| Crystal | Space group | Case | Theory | Remark | Result | experimental value |
|---|---|---|---|---|---|---|
| monoclinic AgAuICl | Cm | - | PBEsol | - | min. optical phonon freq. at Γ (imag. as negative) 23.87 cm^-1; ⟨ε∞⟩ 4.637; long-wavelength index of refraction (isotropic average) 2.153 | - |
| monoclinic calcium lithium hafnium selenide (Ca2Li2HfSe5) | C2/m | - | HSE06 | - | atomic volume 22.7 A^3/atom | - |
| trigonal Sn2MoS2Se4 | P-3m1 | - | rVV10 | - | C44 8.37 GPa; VRH Poisson's ratio 0.295 | - |
| C49 ZrSi2 | - | -1.5% uniaxial strain along [100] | LAK | - | N(E) within ~0.2 eV of EF 0.219 states/eV per atom | - |
| trigonal zirconium vanadium molybdenum nitride (Zr2VMo3N6) | P312 | - | PET-OMat-S (machine-learned potential) | - | formation enthalpy -0.86 eV per atom | - |
| Ag2Al2Se2TeS | P1 | - | PBEsol | without LO-TO splitting | top zone-centre optical mode 401 cm^-1 | - |
| γ′-Ni3Al | Pm-3m | +3.6% biaxial strain in the (110) plane | r²SCAN+rVV10 | - | magnetization M 0.22 Bohr magnetons per atom | unstrained Ni3Al (Pm-3m): saturation moment per atom 0.0563 μB (magnetization measurement) |
| rhombohedral strontium calcium sulfide (SrCaS2) | R-3m | - | r2SCAN | - | Debye temperature (elastic) 392.2 K | - |
| S | P42/mnm | - | PBEsol+D3(BJ) | doubtful: it relaxed to a cell whose proportions differ from the given one's by over 8% | atomic volume 18.7 A^3/atom | S (Fddd): volume 25.76 Å³/atom (298 K, diffraction) |
| cubic yttrium indium nitride (Y3InN) | Pm-3m | +2.25% biaxial strain in the (001) plane, other dimensions held | PET-OMat-S (machine-learned potential) | - | energy difference ΔE with respect to the unstrained lattice 14.19 meV per atom; mean in-plane stress (negative in compression) 4.254 GPa | - |
| orthorhombic indium aluminum phosphide (InAl2P3) | Imm2 | - | r2SCAN | - | min. optical phonon freq. at Γ (imag. as negative) 96.69 cm^-1; directionally averaged lattice thermal conductivity κL at 300 K 33.37 W/(m K); lattice thermal conductivity (κxx + κyy + κzz)/3 at 300 K with one isotope per element 33.44 W/(m K) | - |
| hexagonal gadolinium copper oxide (GdCuO2) | P63/mmc | - | TASK | - | largest local magnetic moment (spin contribution) 6.737 μB | - |